Computed values

Mg2SiO4 (space group Fd-3m), -2.4% uniaxial strain along [110], other dimensions held; DFT (PBEsol); conduction-band effective mass 0.39 m₀
Li2NbO6Ta (space group R3), at 2 GPa; DFT (PBEsol); unit-cell parameter a 5.108 angstrom; lattice parameter c 13.74 angstrom; mass density 6.157 g/cm^3; mean nearest-neighbour (NN) spacing 1.925 angstrom; minimum distance from Nb to its nearest neighbors 1.897 angstrom; distance from niobium to the furthest atom in its first coordination sphere 2.076 angstrom
CsPbIBr2 (space group P4/mmm); PET-OMAD-S (machine-learned potential); volume per atom 43 Å³/atom
Ga4Se3Te3, ultrathin sheet; DFT (r2SCAN) (remark: doubtful); EA 4.4 eV
zinc-blende SZn; DFT-LDA; theoretical minimum direct band gap 1.979 eV [lab value: band gap = 3.6 eV (sphalerite, at Γ)]
CoLa2O6Sn (space group Fm-3m), at 5 GPa; DFT (r2SCAN); DOS near E_F (about ±0.2 eV) 0.564 states/eV per atom; spin polarisation near the Fermi level -95.35 %; largest single-site spin moment (m_max) 2.475 μ_B
Ge3SiSn2 (space group Cm), +1.5% [010] uniaxial strain, lateral dimensions fixed; DFT-LDA; DOS near E_F (about ±0.4 eV) 0.105 states/eV per atom
GeSnV2 (space group Pmmm); WC (remark: doubtful: it includes the strain energy of another functional's geometry); ΔH_f 0.1 eV per atom
Cu3Mn2 (space group C2/m), biaxial ε_∥ = +3%, (001) plane; PW91; DOS near E_F (about ±0.2 eV) 0.697 states/eV per atom; spin polarisation near the Fermi level -25.58 %; largest single-site spin moment (m_max) 3.035 μ_B
NaTaO3 (space group R-3); HSE06@PBE; theoretical minimum direct band gap 6.562 eV [lab value: NaTaO3 (perovskite, Pnma): band gap = 4.0 eV (powder, solid-state synthesis at 850 °C)]
Na4Cd2CS2 (space group P4/mmm); AM05; DOS near E_F (about ±0.2 eV) 0.399 states/eV per atom
HfO6RuSr2 (space group I4/m), +3.38% shear deformation between [110] and [001]; MACE-MPA-0 (machine-learned potential) (remark: doubtful: the cells may differ in a second way, such as a distortion that only some of them made, so their differences needn't come from the stated change); energy difference ΔE with respect to the unstrained lattice 1.813 meV atom⁻¹; τ_shear 1.779 GPa
In2STe (space group Fmmm), biaxial ε_∥ = +1%, (100) plane; DFT (PBE); volume per atom 31 Å³/atom
β-Si3N4 (space group P63/m), started as P63/m; CHGNet 0.3.0 (machine-learned potential); volume per atom 11 Å³/atom [lab value: volume = 10.39 Å³/atom (150 K, diffraction)]
hexagonal Na3P (space group P63/mmc); DFT (PBEsol); mass density 1.800 g/cm^3; mean nearest-neighbour (NN) spacing 2.868 angstrom; unit-cell parameter a 4.926 angstrom; lattice parameter c 8.774 angstrom; mean P-site bond distance (CN = 11) 3.054 angstrom [lab value: density = 1.74 g/cm³, a = 4.951, c = 8.787 Å (165 K, diffraction)]
AsBrZn2 (space group R3m); MACE-MPA-0 (machine-learned potential); minimum optical phonon frequency ω_min at the Γ point (imaginary modes negative) -40.92 cm^-1